Simulation summary

* Rh₄Ni (I4/m), (110)-oriented surface, 12.5 Å slab: r2SCAN+rVV10 calculated band gap 0.00 eV
* Co₂Al₅ (R-3m), (11-20)-oriented surface, 6.9 Å slab: DFT-PBEsol calculated band gap 0.00 eV
* ScCuSe₂, (110)-oriented film, slab thickness of about 11 Å, indexed in the ordered cell, Se atoms nearest the surface replaced with S: hybrid DFT (HSE06) calculated band gap 1.85 eV
* BaSr2FeO5 (Immm), (010) surface, 11.7 Å film: DFT-PBEsol calculated band gap 0.00 eV
* Co (P6/mmm): TM calculated band gap 0.00 eV [experiment: Co (P63/mmc): band gap = 0 eV (a metal, no gap)]
* MnCoGe (P-62m), (10-10)-oriented surface, 5.3 Å slab: hybrid DFT (HSE06) calculated band gap 0.00 eV
* SnPb₅SeS₅ (Pm): hybrid DFT (HSE06) calculated band gap 0.79 eV
* Zr₄Os (P-1): DFT (r2SCAN) calculated band gap 0.00 eV
* BeCd₂O₃ (Cmc2₁), (110)-oriented surface, 10.0 Å slab: HSE12 calculated band gap 2.19 eV
* HoTlSe2 (R-3m): hybrid DFT (HSE06) (remark: doubtful) calculated band gap 1.41 eV
* MgHg₃S₃Se (R3m), (11-20)-oriented surface, 6.3 Å slab: hybrid DFT (HSE06) calculated band gap 2.03 eV
* double perovskite Ba₂MgMoO₆: r2SCANh calculated band gap 3.31 eV [experiment: band gap = 2.7 eV (powder, diffuse reflectance)]
* NiCuAl₃, (11-20)-oriented film, with a thickness of about 8 Å: hybrid DFT (HSE06) calculated band gap 0.00 eV
* La2Zn3Ga2 (C2/m): HSE12 calculated band gap 0.00 eV
* 1T-CaI₂: HSE12 calculated band gap 5.08 eV [experiment: band gap = 6.0 eV]
* Ca₂RhIn₃ (P6₃/mmc): hybrid DFT (HSE06) calculated band gap 0.00 eV
* NaLiCuF6 (P312), (11-20) surface, 5.0 Å film: HSE03 calculated band gap 3.66 eV
* Fe6Co5Ni, (10-10) film, about 10 Å thick ({211} on the underlying cubic axes), with Ru for the outermost Fe: DFT (r2SCAN) calculated band gap 0.00 eV
* B₂AsP (P-4m2): optB88-vdW calculated band gap 1.20 eV
* PdAuIn2 (P4/mmm), (110) surface, 9.4 Å film: HSE12 calculated band gap 0.00 eV
* W₄Mo₄Cr (Fmmm), (001)-oriented surface, 13.2 Å slab: HSE12s calculated band gap 0.00 eV
* Nb₂Cu, (001)-oriented film, thickness ~9 Å, V replacing the outermost Nb atoms: hybrid DFT (HSE06) calculated band gap 0.00 eV
* LaPd₄Hg (F-43m): HSEsol calculated band gap 0.00 eV
* MnFe2Ni (P3m1), (11-20) surface, 3.7 Å film: HSE12s calculated band gap 0.00 eV